Computed values

formula, symmetry, system, experimental value, method, remark, result
InGa2As3, Imm2, "(010) surface, 18.7 Å film", -, DFT-PBE, -, EA 4.4 eV
C4 Ge1 Pb1 Si4 Sn2, "Cm, #8", -, -, MS2, doubtful: it includes the strain energy of another functional's geometry, enthalpy of formation 0.5 eV atom⁻¹
F8 Ge2 Pb1 Sn1, "P1, #1", -, -, DFT (LDA), doubtful: it relaxed to a cell whose proportions differ from the given one's by over 8%, ΔE_mix vs. P21 SnGeF4 and P21 PbGeF4 0.909 meV atom⁻¹
palladium silicide, "P31m, #157", -, -, RPBE, -, density of states within about 0.4 eV of the Fermi energy 0.209 states/eV per atom
Hg3 S1 Te5 Zn3, "P3m1, #156", -, -, rSCAN, doubtful: it includes the strain energy of another functional's geometry, enthalpy of formation -0.4 eV atom⁻¹
Si1 W1 Zr1, "Ima2, #46", "(010)-oriented surface, 12.5 Å thick film", -, WC, doubtful: it includes the strain energy of another functional's geometry, surface energy σ 2.9 J m-2
N2 Na1 Ta1, "R-3m, #166", "(11-20)-oriented surface, 4.7 Å thick film", -, DFT (r2SCAN), -, E_vac − E_VBM 3.7 eV
gallium antimonide, "I-4m2, #119", "neutral V_Ga, Ga-rich chemical potentials, 32 atoms per supercell, biaxial ε∥ = +3% in (001)", -, DFT-PBEsol, -, formation enthalpy 2.2 eV
Mg1 S2 Se2 Zn3, "P3m1, #156", "(11-20)-oriented surface, 8.0 Å thick film", -, r2SCAN+D3(BJ)-ATM, doubtful: it includes the strain energy of another functional's geometry, surface energy σ 0.5 J m-2
La1 P2 Ru2, "I4/mmm, #139", -, "a = 4.025, c = 10.662 Å (ThCr2Si2-type tetragonal, powder X-ray diffraction)", DFT-PBEsol, -, unit-cell edge length a 4.014 angstrom; c-axis length 10.58 angstrom; density 7.846 g cm⁻³; mean NN distance 2.494 angstrom; shortest interatomic distance 2.317 angstrom
Ge1 Sb2 Se4, -, "neutral V_Se (site 2 of 4) in a sheet, calculated in a cell of 28 atoms", -, PBE0@PBE, doubtful, E_vac − E_VBM 5.2 eV
C2 Sc1 Ta1, "R-3m, #166", "(11-20)-oriented surface, 4.8 Å thick film", -, PET-MAD-S 1.6 (machine-learned potential), -, surface energy σ 3.6 J m-2
Mo1 Nb2 S8 W1, "Pmm2, #25", "neutral V_Nb (site 2 of 2), calculated in a cell of 24 atoms", -, GFN1-xTB (tight binding), "doubtful: the average over energy may be far from the value at the Fermi level itself, and can even change the other way", density of states within about 0.4 eV of the Fermi energy 0.482 states/eV per atom
S1 Sb2 Se1 Te1, "R3m, #160", "nanosheet, 2-layer", -, PET-OMAD-S+D3(BJ) (machine-learned potential), -, energy of cleavage 0.7 J m-2
Al1 Bi2 O6 Sc1, "R3, #146", -, -, DFT (LDA), -, Voigt–Reuss–Hill shear modulus 68.50 GPa; Hill-averaged Young's modulus 176.4 GPa; C11 272.6 GPa; C12 140.9 GPa; C13 71.24 GPa; C33 184.2 GPa
O8 Pb1 Ru3, "C2/m, #12", "Fe_Ru (site 2 of 2), on 1 of 6 sublattice sites", -, DFT-PBEsol, -, energy of substitution -0.2 eV